At the r2SCAN+rVV10 level, tetragonal Ce<sub>2</sub>ZnSb<sub>4</sub> (P-4m2) shows a V/N of 27.5 Å^3/atom. According to r²SCAN, eta-W<sub>6</sub>Fe<sub>6</sub>C has a V/N of 12.9 Å^3/atom. When W6Fe6C (Fd-3m) is measured, the volume is 12.56 Å³/atom (diffraction). At the r²SCAN level, K2Ca6Si4O15 (P2/c) shows a V/N of 13.0 Å^3/atom. At the r²SCAN level, orthorhombic La<sub>2</sub>WN<sub>3</sub> (Immm) shows a V/N of 15.9 Å^3/atom. According to rev-vdW-DF2, Zr8Mo15TeO64 (Cm) has a V/N of 15.2 Å^3/atom. At the r2SCAN+U level, Ag2CuFeO4 (P2/m) shows a V/N of 12.3 Å^3/atom. According to r2SCAN+rVV10, rhombohedral SrGa<sub>2</sub>Sb<sub>2</sub>O<sub>7</sub> (R32) has a V/N of 16.6 Å^3/atom. According to r2SCAN+rVV10, orthorhombic ZnGaPbBi<sub>3</sub> (Imm2) has a V/N of 34.2 Å^3/atom. According to r2SCAN+rVV10, tetragonal AgIn<sub>2</sub>AsS<sub>2</sub> (I-4m2) has a V/N of 25.5 Å^3/atom. According to r²SCAN, monoclinic Ca<sub>2</sub>Pt<sub>2</sub>Sb (C2/c) has a V/N of 22.3 Å^3/atom. According to r²SCAN, tetragonal Fe<sub>5</sub>Al<sub>3</sub>B<sub>2</sub> (P4/mbm) has a V/N of 10.7 Å^3/atom. At the r2SCAN+U level, SrCr10O15 (Cmce) shows a V/N of 10.5 Å^3/atom. As measured, SrCr10O15 (Cmce) has a volume of 10.18 Å³/atom (diffraction). At the HSE06 level, orthorhombic BaCa<sub>7</sub>Sn<sub>16</sub>O<sub>40</sub> (Fmm2) shows a V/N of 14.4 Å^3/atom. At the r²SCAN level, tetragonal ThPd<sub>2</sub>Ge<sub>2</sub> (I4/mmm) shows a V/N of 18.9 Å^3/atom. At the r²SCAN level, tetragonal CaNb<sub>2</sub>Ir<sub>2</sub> (I4/mmm) shows a V/N of 20.6 Å^3/atom. At the r2SCAN+rVV10 level, Sc2Sn2O7 (Pmmn) shows a V/N of 11.4 Å^3/atom. At the r²SCAN level, HfWTc2 (Fm-3m) shows a V/N of 16.0 Å^3/atom. According to r2SCAN+rVV10, monoclinic CrIn<sub>31</sub>Sn<sub>16</sub>Se<sub>16</sub> (P2) has a V/N of 32.2 Å^3/atom. According to r2SCAN+rVV10, orthorhombic sodium stannate (Cmcm) (no spin) has a V/N of 14.5 Å^3/atom. At the r²SCAN level, SC16 gallium arsenide shows a V/N of 21.1 Å^3/atom. In the lab, GaAs (F-43m) shows a volume of 22.59 Å³/atom (diffraction). According to r²SCAN, cubic lithium zinc antimonide has a V/N of 21.3 Å^3/atom. According to r2SCAN+rVV10, ordered In0.5Ga0.5AlO3 (Cm) has a V/N of 10.7 Å^3/atom. According to r²SCAN, monoclinic Sc<sub>6</sub>As<sub>5</sub>S (C2/m) has a V/N of 20.1 Å^3/atom. According to r2SCAN+rVV10, monoclinic Bi<sub>7</sub>TaSb<sub>24</sub>Se<sub>48</sub> (Cm) has a V/N of 28.3 Å^3/atom.